dithallium oxide (Tl2O), two-dimensional (2D) nanosheet / r2SCAN / conduction band minimum below the vacuum level: 3.74 eV
Li2CrO3(001) surface [C2/c, monoclinic], 7.0 Å film / PBE / E_vac − E_VBM: 3.87 eV
FeSi-type osmium monosilicide(001) surface, 4.8 Å film / PBE / surface energy γ: 2.42 J/m²
MnPdGe [P-62m, hexagonal] / PBEsol / net spin moment: 1.11 Bohr magnetons per atom; vs expt.: net moment = 1.17 μB/atom (at 6 K)
BiSbI6 [R3, rhombohedral], two-dimensional (2D) nanosheet, 1 layer / PBE+D3(BJ) / conduction band minimum below the vacuum level: 3.89 eV
Ga3Al4P2As5 [Cm, monoclinic] / PET-MAD-S 1.6+D3(BJ) (machine-learned potential) / formation energy per atom: -0.55 eV/atom
WMoTe4 [Pm] / LDA (remark: doubtful: the k-mesh, or the interpolation on it, may be too coarse) / electronic DOS in a window of about ±0.4 eV centered on the Fermi energy: 0.343 states/eV per atom
Hf4Se3STe4, two-dimensional (2D) nanosheet / PBEsol (remark: doubtful: it includes the strain energy of another functional's geometry) / formation energy per atom: -1.07 eV/atom
thorium tritelluride (ThTe3) [P2_1/m, monoclinic], two-dimensional (2D) nanosheet, 1 layer / rVV10 (remark: doubtful) / electron effective mass: 0.28 mₑ
fluorite-type PtIn2, Al_{In}, 1 in 16 / PBE / electronic DOS in a window of about ±0.4 eV centered on the Fermi energy: 0.430 states/eV per atom
Sc2F3Br3 [R3] / PBE0+D3(BJ) / calculated direct gap E_g,dir: 5.408 eV
TiS2 [Pca21] / HSE03 / calculated direct gap E_g,dir: 1.105 eV